DFT results

Compound; Symmetry; Case; Theory; Remark; Result; measured
AlBNP; P-6m2; -; DFT-LDA; -; calculated smallest direct gap 0.722 eV; -
trigonal WMoN2; P3m1, No. 156; (0001) plane strained biaxially by +3%; PET-OMat-S (machine-learned potential); -; "energy relative to the unstrained cell 38.80 meV/atom; mean in-plane stress, positive in tension 18.91 GPa"; -
InTe-II; -; under an applied pressure of 2 GPa; DFT (PBE); -; volume 29.7 Å³/atom; InTe (Fm-3m) at ambient pressure: volume = 29.22 Å³/atom (diffraction)
trigonal HfSeTe; P3m1, No. 156; uniaxial [11-20] strain of +3%, laterally clamped; PBE+D3(BJ); -; "mean distance to the nearest neighbour 2.755 Å; shortest distance from Hf to its first shell of neighbours 2.658 Å; longest distance from Hf to its first shell of neighbours 2.896 Å"; -
tetragonal Ti2ZrCN2; I4/mmm, No. 139; (110) plane strained biaxially by -1.5%; DFT (r2SCAN); -; volume 10.5 Å³/atom; -
trigonal ZrSnSe4; P-3m1, No. 164; -; MACE-MPA-0+D3(BJ) (machine-learned potential); -; volume 25.1 Å³/atom; -
HfTi3Si4; P21/m; -2.25% uniaxial strain along [100]; DFT (r2SCAN); -; "density of states within about 0.4 eV of the Fermi level 0.349 states/eV per atom; energy relative to the unstrained cell 7.223 meV/atom; uniaxial stress, positive in tension -6.673 GPa"; -
cubic LiPtCd2; Fm-3m, No. 225; -; PET-OMAD-S (machine-learned potential); -; bulk modulus 94 GPa; -
tetragonal RbNa2MnF5; P4/mbm, No. 127; -; PBE+U; -; largest spin moment on one atom 4.610 μB; -
ScAl3N4; Cc; -; DFT (PBE); -; formation energy -1.39 eV/atom; -
tetragonal Ru7Co; P4/mmm, No. 123; +0.8% strain applied along the [001] axis; DFT (PBEsol); -; "lattice constant a 5.265 Å; lattice constant c 3.759 Å; density 12.21 g/cm³; mean distance to the nearest neighbour 2.609 Å; shortest distance from Ru to its first shell of neighbours 2.588 Å; longest distance from Ru to its first shell of neighbours 2.676 Å"; -
La2CdS4; I-42d; -; PET-OMAD-S (machine-learned potential); -; volume 22.6 Å³/atom; -
rhombohedral Na2TaNbO6; R-3, No. 148; -1% strain applied along the [0001] axis; HSE06@PBE; -; calculated band gap 4.11 eV; -
cubic CuSO4; F-43m, No. 216; -; WC; -; formation energy -0.79 eV/atom; CuSO4 (orthorhombic, Pnma): formation enthalpy = -769.9 kJ/mol (298 K)
orthorhombic Cd3ZnTe2Se2; Cmm2, No. 35; (010) plane strained biaxially by +1%; DFT-LDA; doubtful: the gap is so narrow that the bands may be inverted; mean electron effective mass 0.03 m_e; -
hexagonal Co3Ru; P-6m2, No. 187; -; DFT (PBEsol); -; "density 10.24 g/cm³; mean distance to the nearest neighbour 2.456 Å; lattice constant a 2.554 Å; lattice constant c 7.974 Å; mean distance from the Ru site to its 12 nearest neighbours 2.540 Å"; -